{"compound": "InN (indium(III) nitride)", "space_group": "R3m, no. 160", "method": "r2SCAN, with independent particles", "k_film(193 nm)": 1.17, "real part of the film's complex refractive index at 193 nm": 2.11}
{"compound": "K2Cd2W2Te4Br3Cl3", "space_group": "P-1", "method": "r2SCAN+rVV10", "ρ_calc [g/cm3]": 5.50, "formation energy ΔE_cp relative to the most competing phases [meV per atom]": 46, "atomization energy per atom [eV/atom]": 3.48, "N(E_F) [per eV per atom]": 0.04}
{"compound": "NaBa7Fe2Ti3Nb3O24", "space_group": "R3m", "method": "r2SCAN+U", "magnetic moment per atom [μB per atom]": 0.00}
{"compound": "IrRhAs", "space_group": "F-43m, no. 216", "system": "spin-orbit: if heavy", "method": "Ziman's formula (on r2SCAN's electron-phonon coupling, with PBEsol's spin-orbit correction)", "temperature coefficient of the phonon-limited resistivity at room temperature (r2SCAN, with any spin-orbit correction) [% per K]": 0.360}
{"compound": "SnBa₂SbO₆", "space_group": "Fm-3m, no. 225", "method": "DFT-r2SCAN", "magnetic moment per atom [μB per atom]": 0.00}
{"compound": "WSrON₂", "space_group": "Pna2₁, no. 33", "system": "(001) facet", "method": "DFT-r2SCAN", "remark": "may be polar", "surface energy γ [J m-2]": 2.90}
{"compound": "Zn₂CuTe₂I", "space_group": "P3m1, no. 156", "method": "DFT-r2SCAN", "incompressibility [GPa]": 46}
{"compound": "AgCd3", "space_group": "Fm-3m", "system": "(110) surface", "method": "DFT-r2SCAN", "surface energy γ [J m-2]": 0.55}
{"compound": "SnBa₃S₄", "space_group": "R3m, no. 160", "method": "r2SCAN+rVV10", "incompressibility [GPa]": 37}
{"compound": "AlAgNa₄Te₄", "space_group": "Pbca, no. 61", "method": "r2SCAN+rVV10", "ρ_calc [g/cm3]": 3.83, "formation energy ΔE_cp relative to the most competing phases [meV per atom]": 57, "atomization energy per atom [eV/atom]": 2.95}
{"compound": "In₇Cu₃TlTe₁₂I", "space_group": "R3, no. 146", "method": "r2SCAN+rVV10", "incompressibility [GPa]": 27}
{"compound": "Be₂SiC₂", "space_group": "Ibca, no. 73", "method": "r2SCAN+rVV10", "ΔE_f [eV/atom]": -0.11}
{"compound": "Be2PtS3", "space_group": "P-4m2", "method": "G0W0 with the Bethe-Salpeter equation (from r2SCAN)", "remark": "estimated for the indirect exciton, with the direct one at 2.46 eV", "calculated G0W0+BSE optical gap [eV]": 2.15}
{"compound": "CsGeH₃", "space_group": "R3m, no. 160", "system": "(13-41) facet", "method": "r2SCAN+rVV10", "surface energy γ [J m-2]": 0.24}
{"compound": "TiBeLa₃S₇", "space_group": "P6₃, no. 173", "method": "DFT-HSE06", "calculated lowest direct bandgap [eV]": 1.63, "calculated band gap including spin-orbit coupling [eV]": 1.62}
{"compound": "CsPbF3", "space_group": "Amm2", "method": "HSE06 with spin-orbit coupling", "HSE06 k-linear spin-splitting coefficient at the CBM [eV Å]": 1.76, "overall weight of one spin axis in the CB-edge spin texture with the HSE06 hybrid functional [%]": 54, "E_g^dir − E_g (HSE06+SOC) [eV]": 0.03, "HSE06 overall share of valence-band-edge spins along a single axis [%]": 54, "valley splitting at the valence band maximum (HSE06) [meV]": 0.000, "proportion of Rashba-type spin texture at the CB edge calculated with HSE06 [%]": 79}
{"compound": "tetragonal yttrium oxyfluoride", "method": "DFT-r2SCAN", "largest principal value of the r2SCAN BTE lattice thermal conductivity tensor at room temperature [W/(m·K)]": 6.80}
{"compound": "Ta₆HfTeO₂₀", "space_group": "P-4m2, no. 115", "system": "(112) facet", "method": "DFT-r2SCAN", "surface energy γ [J m-2]": 1.44}
{"compound": "B20 manganese monosilicide", "measured": "volume 11.82 Å³/atom (diffraction)", "method": "r2SCAN, at 300 K with vibrations", "mean atomic volume at room temperature (r²SCAN, lattice vibrations included) [Å3/atom]": 11.96}
{"compound": "rock-salt BaO", "space_group": "Fm-3m", "method": "DFT-r2SCAN", "average screening-induced shift of the oxygen 1s level [eV]": 1.14}
{"compound": "LiCa7Y2BiS4F16", "space_group": "Cmmm", "method": "r2SCAN+rVV10", "mean atomic volume [Å3/atom]": 14.9}
{"compound": "MoSn₂S₂", "space_group": "Amm2, no. 38", "method": "vdW-DF-cx", "mean atomic volume [Å3/atom]": 21.4}
{"compound": "ZrY₂N₃", "space_group": "C2/m, no. 12", "method": "DFT-r2SCAN", "calculated VBM–CBM gap [eV]": 0.00}
{"compound": "ScMgNaTeSe₂", "space_group": "Imm2, no. 44", "system": "(010) facet", "method": "DFT-r2SCAN", "ionization potential [eV]": 4.31}
{"compound": "Cu3W2O9", "space_group": "Pnma", "method": "r2SCAN+U", "ρ_calc [g/cm3]": 5.96, "formation energy ΔE_cp relative to the most competing phases [meV per atom]": 49}
{"compound": "Hf₃CN", "space_group": "R-3, no. 148", "system": "(01-15) facet", "method": "DFT-r2SCAN", "surface energy γ [J m-2]": 2.37}
{"compound": "3R-tungsten disulphide", "space_group": "R3m, no. 160", "method": "G0W0@r2SCAN", "G0W0 Fermi surface complexity factor for holes": 1.0, "single-shot GW effective mass of holes in the lightest direction [m0]": 0.64, "G0W0 hole effective mass along the heaviest direction [m0]": 0.75, "assured hole complexity factor (G0W0)": 1.0, "assured hole density-of-states effective mass (G0W0) [m0]": 0.67}
{"compound": "GeTe", "space_group": "R-3m", "measured": "GeTe (Fm-3m): volume 27.16 Å³/atom (diffraction)", "method": "r2SCAN+rVV10", "mean atomic volume [Å3/atom]": 28.5}
{"compound": "AlHfB₄", "space_group": "P6/mmm, no. 191", "method": "DFT-r2SCAN", "ρ_calc [g/cm3]": 7.48, "formation energy ΔE_cp relative to the most competing phases [meV per atom]": 91, "atomization energy per atom [eV/atom]": 6.26, "N(E_F) [per eV per atom]": 0.21}
{"compound": "c-Zr3N4", "space_group": "I-43d", "method": "a model fitted to full electron-phonon transport (PBEsol, on bands fitted to HSE06's, with spin-orbit coupling)", "maximum power factor S²σ with electrons as carriers [μW/(cm K²)]": 25}
{"compound": "Ni₃Mg₂O₈", "space_group": "R-3m, no. 166", "method": "r2SCAN+U", "shear modulus G [GPa]": 77, "Young's modulus E [GPa]": 189}
{"compound": "Ta₃CoY₂Ba₆O₁₈", "space_group": "R-3, no. 148", "system": "(10-11) facet, spin-restricted", "method": "r2SCAN+rVV10", "surface energy γ [J m-2]": 1.35}